Calculated properties

[r2SCAN+rVV10] tetragonal Cs2PtF4 in P4/mmm: theoretical energy band gap = 3.01 eV
[optB86b-vdW] Ba2OBr2 in P-3m1: theoretical density = 4.79 g/cm^3, energy above the convex hull of competing phases = 298 meV/atom
[HSE06 hybrid DFT] hexagonal GeI2 in P63mc: theoretical smallest direct band-gap energy Eg,dir = 2.62 eV [expt.: GeI2 (P-3m1): band gap 2.59 eV (optical measurement)]
[r2SCAN meta-GGA] MgCu2-type SrAl2 in Fd-3m: electron-phonon resistivity at 300 K = 17.6 μΩ-cm